| crystal | symmetry | case | theory | remark | result | measured |
|---|---|---|---|---|---|---|
| c-BP | - | - | SCAN | - | theoretical widest gap near the Fermi level 1.544 eV; theoretical gap between filled and empty levels 1.544 eV | band gap 2.0 eV (298 K) |
| SnSi4C5 | R3m, #160 | B_C center (site 5 of 5), 6.67% B-doped | PBE+D3(BJ) | - | theoretical widest gap near the Fermi level 0.904 eV; theoretical gap between filled and empty levels 0.000 eV | - |
| LiNO3 | R-3c | neutral N vacancy, 40-atom cell | PBEsol+D3 | - | theoretical widest gap near the Fermi level 1.074 eV; theoretical gap between filled and empty levels 1.062 eV | - |
| Ga2AlAs3 | Imm2, #44 | - | HSE06 | - | theoretical widest gap near the Fermi level 1.762 eV; theoretical gap between filled and empty levels 1.762 eV | - |
| BiSb3Te6 | - | atomically thin sheet | LAK | - | theoretical widest gap near the Fermi level 0.973 eV; theoretical gap between filled and empty levels 0.973 eV | - |
| CsK3IBr3 | Pm-3m | neutral Cs vacancy, 32-atom cell | PBE0 | doubtful: the run may have ended in a false, metastable or unconverged electronic or spin state | theoretical widest gap near the Fermi level 3.422 eV; theoretical gap between filled and empty levels 2.429 eV; largest spin moment on one atom 0.142 μB | - |
| WMoS4 | R3m | - | HSE06@PBE | - | theoretical widest gap near the Fermi level 1.329 eV; theoretical gap between filled and empty levels 1.329 eV | Mo0.5W0.5S2 (R3m): band gap 2.2 eV (nanostructure, 1 layer, 295 K, scanning tunnelling spectroscopy) |
| wadsleyite (Mg2SiO4) | Imma | Ga substituting for Mg (site 1 of 3), 1 in 8 | PBEsol | - | theoretical widest gap near the Fermi level 3.101 eV; theoretical gap between filled and empty levels 0.000 eV | undoped Mg2SiO4 (forsterite, Pnma): band gap 8.7 eV (300 K, normal-incidence specular reflectance) |
| InAlS3 | R3c, #161 | - | PBEsol | - | theoretical widest gap near the Fermi level 1.590 eV; theoretical gap between filled and empty levels 1.590 eV | - |
| wurtzite AlAs | - | H_i^{×} center, periodic cell with 36 atoms | HSEsol | - | theoretical widest gap near the Fermi level 2.034 eV; theoretical gap between filled and empty levels 0.082 eV; net spin moment of the cell 1 μB; largest spin moment on one atom 0.065 μB | undoped AlAs (F-43m): band gap 2.16 eV (approximate) |
| TaNbO5 | Pm, #6 | - | LDA | - | theoretical widest gap near the Fermi level 1.684 eV; theoretical gap between filled and empty levels 1.684 eV | - |
| BPS4 | I-4 | - | HSE06@PBE | - | theoretical widest gap near the Fermi level 3.505 eV; theoretical gap between filled and empty levels 3.505 eV | BPS4 (alloy, Ibam): band gap 3.3 eV (UV-vis-NIR spectroscopy) |
| YScSiO5 | C2, #5 | - | HSE06+D3(BJ)-ATM | - | theoretical widest gap near the Fermi level 6.446 eV; theoretical gap between filled and empty levels 6.446 eV | - |
| CdHgZnS3 | P3m1, #156 | (0001) biaxial strain ε∥ = +2%, ordered-cell indexing | HSE06@PBE | - | theoretical widest gap near the Fermi level 1.363 eV; theoretical gap between filled and empty levels 1.363 eV | - |
| Ba2HfZrO6 | P4/mmm, #123 | N_O center (next to 1 Hf and 1 Zr), 16.7% N-doped | PBEsol | - | theoretical widest gap near the Fermi level 2.010 eV; theoretical gap between filled and empty levels 0.000 eV | - |
| Mg4ZrTiO8 | C2/m, #12 | V_O^{×} center (next to 3 Mg and 1 Ti), periodic cell with 28 atoms | WC | - | theoretical widest gap near the Fermi level 2.301 eV; theoretical gap between filled and empty levels 0.057 eV | - |
| KAg2PS4 | I-42m, #121 | - | LDA | - | theoretical widest gap near the Fermi level 1.316 eV; theoretical gap between filled and empty levels 1.316 eV | optical gap 2.92 eV (at an unstated temperature, from a Tauc plot) |
| ZnV2O6 | C2 | neutral O vacancy (site 2 of 3), 36-atom cell | r²SCAN | - | theoretical widest gap near the Fermi level 1.453 eV; theoretical gap between filled and empty levels 0.000 eV | undoped ZnV2O6 (C2/m): band gap 2.09 eV (powder, diffuse reflectance) |
| In3GaAl2As6 | P3m1, #156 | - | r²SCAN | - | theoretical widest gap near the Fermi level 0.483 eV; theoretical gap between filled and empty levels 0.483 eV | - |
| Mg2ZnO3 | Immm | neutral Zn-on-Mg antisite, under +1.5% of biaxial strain in the (001) plane ({110} on the underlying cubic axes), 30-atom cell | HSE06 | - | theoretical widest gap near the Fermi level 4.258 eV; theoretical gap between filled and empty levels 4.258 eV | - |
| β-NaS | P63/mmc | under +1% of biaxial strain in the (0001) plane | HSE06@PBE | - | theoretical widest gap near the Fermi level 2.392 eV; theoretical gap between filled and empty levels 2.392 eV | - |
| Mg7ZnO8 | Cmmm, #65 | V_Mg^{×} center (site 3 of 4), periodic cell with 64 atoms | r²SCAN | - | theoretical widest gap near the Fermi level 4.345 eV; theoretical gap between filled and empty levels 0.051 eV | - |
| Ge2SSe | - | V_Se^{×} center in a sheet, periodic cell with 32 atoms | revPBE | - | theoretical widest gap near the Fermi level 0.876 eV; theoretical gap between filled and empty levels 0.876 eV | - |
| SbSBr | Pnma | Se substituting for S, 1 in 8 | PBE+D4 | - | theoretical widest gap near the Fermi level 1.523 eV; theoretical gap between filled and empty levels 1.523 eV | undoped SbSBr (Pnma): optical gap 2.22 eV (optical absorption) |
| Mg2HfSiAs4 | I-4 | Ga substituting for Si, 1 in 4 | PBEsol | - | theoretical widest gap near the Fermi level 0.839 eV; theoretical gap between filled and empty levels 0.000 eV | - |
| AlGa5Se3S3 | - | Se_Ga^{×} center (next to 1 Al, 2 S and 1 Se) in a sheet, periodic cell with 36 atoms | LDA | - | theoretical widest gap near the Fermi level 1.415 eV; theoretical gap between filled and empty levels 0.048 eV | - |
| ZrSSe | C2/m, #12 | Br_S center, 1/12 substitution | r2SCAN+D3(BJ) | - | theoretical widest gap near the Fermi level 1.010 eV; theoretical gap between filled and empty levels 0.000 eV | undoped ZrSSe (alloy, P-3m1): band gap 1.32 eV (optical absorption) |
| 2H-MoTe2 | - | H_i^{×} center, periodic cell with 24 atoms | PBE | - | theoretical widest gap near the Fermi level 0.557 eV; theoretical gap between filled and empty levels 0.000 eV | undoped MoTe2 (P63/mmc): band gap 1.0 eV (indirect, bulk) |
| LaAgHf2O6 | Pmn21, #31 | N_O center (site 3 of 4), 1/24 substitution | HSEsol | - | theoretical widest gap near the Fermi level 2.234 eV; theoretical gap between filled and empty levels 1.795 eV; net spin moment of the cell 1 μB; largest spin moment on one atom 0.485 μB | - |
| Bi3SbTe6 | - | V_Bi^{×} center (site 1 of 3) in a sheet, periodic cell with 20 atoms | HSE06 | doubtful: the run may have ended in a false, metastable or unconverged electronic or spin state | theoretical widest gap near the Fermi level 0.360 eV; theoretical gap between filled and empty levels 0.000 eV; net spin moment of the cell 0.000 μB; largest spin moment on one atom 0.000 μB | - |
| Zn4GeSiO8 | I-4, #82 | Zn_i^{×} center, periodic cell with 28 atoms | HSE06@PBE | - | theoretical widest gap near the Fermi level 3.815 eV; theoretical gap between filled and empty levels 3.815 eV | - |
| Ga2TeSe | P-6m2, #187 | - | HSE06@PBE | - | theoretical widest gap near the Fermi level 0.863 eV; theoretical gap between filled and empty levels 0.863 eV | GaTe0.5Se0.5 (alloy, monoclinic, C2/m): band gap 1.8 eV (nanostructure, photoluminescence) |